DFT results

We ran DFT-r2SCAN on the Hf-Ta-Ga compound Hf3Ta2Ga4 in P63/mcm and found that its formation energy is -0.48 eV/atom.
We ran DFT-PBEsol on the Li-Sn compound Li5Sn in Immm and found that its formation energy is -0.30 eV/atom.
We ran DFT-r2SCAN on nickel palladium telluride (Ni3PdTe4) in P-3m1 and found that its formation energy is -0.19 eV/atom.
When cesium mercury chloride (Cs2HgCl2) in P4/nmm is calculated with r²SCAN+rVV10, the formation energy is -1.76 eV/atom.
When Li5CSe2 in C2/m is calculated with DFT-r2SCAN, the formation energy is -1.08 eV/atom.
When the Zr-Cu compound ZrCu in P4/nmm is calculated with DFT-r2SCAN, the formation energy is -0.12 eV/atom.
When Zr5SnSb3 in Amm2 is calculated with DFT-r2SCAN, the formation energy is -0.76 eV/atom.
When BeCaSiO4 in P1 is calculated with DFT-r2SCAN, the formation energy is -3.19 eV/atom.
We ran r²SCAN+rVV10 on lanthanum palladium selenide (La2PdSe4) in P21/c and found that its formation energy is -1.77 eV/atom.
We ran optB86b-vdW on MoBi2O5Br2 in Amm2 and found that its formation energy is -1.47 eV/atom.
When LaZn2 in P6/mmm is calculated with DFT-PBE, the formation energy is -0.35 eV/atom. Measurements on LaZn2 (Imma) find a formation enthalpy of -101 kJ/mol (give or take 0.061, at 298 K, by solution calorimetry in tin).
When cesium cobalt chloride (CsCoCl3) in P63/mmc is calculated with r²SCAN+U+rVV10, the formation energy is -1.62 eV/atom.
We ran r²SCAN+rVV10 on ZrSrGeO5 in C2/c and found that its formation energy is -3.04 eV/atom.
We ran DFT-r2SCAN on titanium rhodium boride (Ti2Rh6B) in P4/mmm and found that its formation energy is -0.65 eV/atom.
We ran DFT-r2SCAN on SrTiF5 in P212121 and found that its formation energy is -3.89 eV/atom.
When potassium sodium vanadium oxide (K2NaVO4) in I-4 is calculated with DFT-r2SCAN, the formation energy is -2.34 eV/atom.
We ran DFT-r2SCAN on BaSO4 in I41/amd and found that its formation energy is -2.36 eV/atom. Measurements on BaSO4 (Pnma) find a formation enthalpy of -1464 kJ/mol (high-temperature oxide melt solution calorimetry).
When RbB2F7 in Cm is calculated with r²SCAN0, the formation energy is -3.23 eV/atom.
We ran DFT-r2SCAN on the Gd-Co-Ga compound GdCo2Ga3 in P6/mmm and found that its formation energy is -0.38 eV/atom.
When K2BaAg2C4N4 in I-4m2 is calculated with DFT-r2SCAN, the formation energy is 0.00 eV/atom.
When WOCl3 in C2/m is calculated with DFT-PBE, the formation energy is -1.16 eV/atom. In the lab, WOCl3 (phase not stated) shows a formation enthalpy of -694.1 kJ/mol (single crystal).
We ran DFT-PBE on calcium thulium oxide (CaTm2O4) in Fd-3m and found that its formation energy is -3.42 eV/atom.
We ran vdW-DF-cx on silver niobium selenide (AgNb2Se4) in P3m1 and found that its formation energy is -0.71 eV/atom.
We ran DFT-r2SCAN on VCr3Se2S4 in Imm2 and found that its formation energy is -0.97 eV/atom.
When the Gd-Cu-Cd compound Gd2Cu2Cd in P4/mbm is calculated with DFT-r2SCAN, the formation energy is -0.26 eV/atom.
When cesium cadmium chloride (Cs3CdCl5) in I4/mcm is calculated with DFT-PBE, the formation energy is -1.76 eV/atom.
When rubidium palladium bromide (Rb2PdBr4) in P4/mmm is calculated with r²SCAN+rVV10, the formation energy is -1.33 eV/atom.
When the Mn-Cu-Al compound Mn3CuAl4 in I4/mmm is calculated with DFT-r2SCAN, the formation energy is -0.28 eV/atom.
We ran BEEF-vdW on ThCr2Si2-type Pd2BaAs2 and found that its formation energy is -0.73 eV/atom.
We ran DFT-HSE06 on TlBaGeH in P3m1 and found that its formation energy is -0.35 eV/atom.
When Cs4K3NiO8 in P-1 is calculated with r²SCAN+U, the formation energy is -1.17 eV/atom.
We ran DFT-r2SCAN on titanium nickel phosphide (TiNiP) in P-62m and found that its formation energy is -1.09 eV/atom.